DFT results

compound; space group; method; cell volume per atom [Å^3/atom]; observed
TaMoSe4; Cm; r²SCAN+rVV10; 21.3; -
tetragonal BiSBr (bismuth sulfobromide); P4/nmm; r²SCAN+rVV10; 30.2; BiSBr (Pnma): volume 26.00 Å³/atom (diffraction)
rhombohedral Ba2PbZrO6; R-3; DFT-r2SCAN; 15.2; -
Th3Pd5; P-62m; r²SCAN+rVV10; 21.6; volume 21.57 Å³/atom (diffraction)
hexagonal La3CuGeO7; P63; DFT-r2SCAN; 14.1; -
RbNa2Au3Bi2; R-3m; r²SCAN+rVV10; 27.5; -
HfTiNi; Ima2; DFT-r2SCAN; 16.2; -
tetragonal TiTcH; P4/mmm; DFT-r2SCAN; 10.7; -
trigonal LaTh2; P-3m1; DFT-r2SCAN; 33.5; -
orthorhombic KMgBr3; Cmcm; r²SCAN+rVV10; 27.5; -
orthorhombic NaBe4As4; Cmmm; r²SCAN+rVV10; 18.4; -
Chevrel phase LiMo6Se8; R-3; DFT-r2SCAN; 20.9; -
KFePdO4; P2/m; DFT-r2SCAN; 14.2; -
rhombohedral LiAlS2 (lithium aluminum disulfide); R-3m; DFT-r2SCAN; 15.9; -
tetragonal LaHgTe; P4/nmm; DFT-r2SCAN; 30.8; -
tetragonal Mg(BH4)2 (magnesium borohydride); I-4m2; DFT-r2SCAN; 15.0; -